Compound, Space group, System, Method, Remark, Average volume per atom [A^3/atom], experiment
Ru2NiSi6, I4/mmm, -, PET-OMat-S (machine-learned potential), -, 14.6, -
Al2NP, P3m1, -, PET-MAD-S 1.6+D3(BJ) (machine-learned potential), -, 14.7, -
YScGaN3, P3m1, -, r²SCAN, -, 11.8, -
Ta2W2CN, "P2/m, #10", uniaxially strained by -1.5% along [100], GGA-PBEsol, -, 12.7, -
TiAl, "P4/nmm, #129", uniaxially strained by -1.5% along [100], vdW-DF-cx, -, 16.2, -
K2O6BrCl, R3m, +2.4% uniaxial strain along [1-100], PET-OMAD-S+D3(BJ) (machine-learned potential), -, 15.7, -
PbSi7C8, "P3m1, #156", -, GGA-PBEsol, -, 11.2, -
Cu2BiCl, R3m, -, MACE-MPA-0 (machine-learned potential), -, 22.2, -
kieserite-type MgH2SeO5, "C2/c, #15", -, r²SCAN, -, 10.7, -
WZrS4, I-4, -, GGA-PBE, -, 27.0, -
siderite (FeCO3), "R-3c, #167", -, GGA-PBE, not the ground state, 9.9, volume = 9.75 Å³/atom (diffraction)
vacancy-ordered double perovskite Rb2SnCl6, "Fm-3m, #225", -, r²SCAN, -, 29.0, volume = 28.94 Å³/atom (diffraction)